DFT results

Hf2ZrSiO8 in #119, cell parameters taken from Hf2TiSiO8 | r²SCAN | computed band gap E_g 5.11 eV
PtNiGe3 in P3m1 | GGA-PBE | computed band gap E_g 0.00 eV
sodium scandium tetrafluoride in #166 | SCAN | computed band gap E_g 6.92 eV
Ga4PN3 in #215 | HSEsol | computed band gap E_g 0.65 eV
wurtzite AlN in P63mc | GGA-PBEsol | computed band gap E_g 3.96 eV; vs experiment: band gap = 6.2 eV (2H, 300 K)
2H-tungsten telluride | PBE0@PBE | computed band gap E_g 1.85 eV; vs experiment: WTe2 (1T' monolayer, Pmn21): band gap = 0.06 eV (monolayer, film, ARPES)
TaMo3S8 in #44, +0.5% uniaxial strain parallel to [001] | vdW-DF | computed band gap E_g 0.00 eV
GeSiO4 in #4, +1% (001) biaxial strain | rSCAN | computed band gap E_g 4.98 eV
layered alpha-lithium aluminum oxide, +1% uniaxial strain parallel to [0001] | GW (G0W0@PBE) | computed band gap E_g 9.24 eV
marcasite iron(II) disulfide in #58, -0.8% uniaxial strain parallel to [001] | PW91 | computed band gap E_g 0.97 eV
Na2HfMoO6 in #146, +1.5% uniaxial strain parallel to [1-100] | GGA-PBEsol | computed band gap E_g 1.54 eV
In3GaP3As in #46 | GGA-PBEsol | computed band gap E_g 0.20 eV
BaCaW2S6 in #123 | GGA-PBEsol | computed band gap E_g 0.00 eV
dolomite-type SrB2SnO6 in #148, under biaxial strain of +3% in the (0001) plane, other dimensions fixed | HSE06@PBE | computed band gap E_g 4.90 eV
SiO2 in P6222, -3% biaxial strain in the (0001) plane, other dimensions held | GLLB-SC | computed band gap E_g 9.91 eV; vs experiment: unstrained SiO2 (amorphous, fused silica): band gap = 9.0 eV (298 K)
magnesia | DFT-LDA | computed band gap E_g 4.71 eV; vs experiment: band gap = 7.7 eV (approximate)
Nb3CN2 in #59, -3% (001) biaxial strain | GGA-PBE | computed band gap E_g 0.00 eV
Pb5SSe2Te2 in #160, +1.2% (0001) biaxial strain | optB88-vdW | computed band gap E_g 0.64 eV
Sr2SnS4 in #40, -2% uniaxial strain parallel to [100] | HSE06@PBE | computed band gap E_g 3.54 eV
KYTi2O6 in P4/mmm, at 1.5 GPa | AM05 | computed band gap E_g 1.55 eV
NbPdSi2 in #51 | GGA-PBE | computed band gap E_g 0.00 eV
β-InGaO3, -1% uniaxial strain parallel to [010] | revPBE+D3(BJ) | computed band gap E_g 1.84 eV; vs experiment: unstrained InGaO3 (β-Ga2O3 type, C2/m): band gap = 3.3 eV (approximate)
selenium in #152, under 1.5 GPa pressure | DFT-LDA | computed band gap E_g 0.20 eV; vs experiment: Se (hexagonal, P3121) at ambient pressure: band gap = 1.74 eV (300 K, direct)
In2AsSb in #99, space group Pmm2 prior to optimization | HSE | computed band gap E_g 0.00 eV; vs experiment: InAs0.50Sb0.50 (alloy, zinc blende, F-43m): band gap = 0.11 eV (film, 5 K, magneto-infrared transmission)
PdSeS in #14 | revPBE | computed band gap E_g 0.00 eV; vs experiment: PdSeS (alloy, Pbca): band gap = 0.65 eV
AuScSn2O6 in #25, under 2.5 GPa pressure | GGA-PBE | computed band gap E_g 0.67 eV
SnSi3CGe3 in #8, -1.5% (001) biaxial strain | WC | computed band gap E_g 0.15 eV
LaHfCoAu in #38 | r²SCAN | computed band gap E_g 0.00 eV
BiSb5Te9, nanosheet, uniaxial Δa/a_0 = +1%, with a the shortest lattice vector | HSE06@PBE | computed band gap E_g 1.01 eV
HfZr3O8 in #115 | PBE0@PBE | computed band gap E_g 6.89 eV
Sn2GeSiO8 in #35, -4.5% uniaxial strain parallel to [001] | HSE | computed band gap E_g 3.73 eV
gamma-silicon nitride, under biaxial strain of +1.6% in the (001) plane, other dimensions fixed | HSE06@PBE | computed band gap E_g 4.47 eV; vs experiment: unstrained Si3N4 (Fd-3m): band gap = 4.85 eV (powder, soft X-ray emission and absorption)